Calculated properties

CaB2C2 (I4/mcm) by r2SCAN+rVV10 -> heat of formation -0.4 eV per atom
cubic PaPb3 (Pm-3m, cubic) by PBEsol -> volume 27 Å^3/atom
orthorhombic CaHfO3 (Pnma) by fully quasi-harmonic phonons in HSE06 (with r2SCAN's k-mesh correction) -> full-QHA orientation-averaged linear expansion coefficient αL at 300 K with the HSE06 hybrid functional 8.4 ppm/°C; vs experimental value: linear thermal expansion coefficient = 7 10⁻⁶/K (283 to 1573 K)
fresnoite-type Ba2VSi2O8 by r2SCAN+U -> volume 15 Å^3/atom; vs experimental value: volume = 14.53 Å³/atom (diffraction)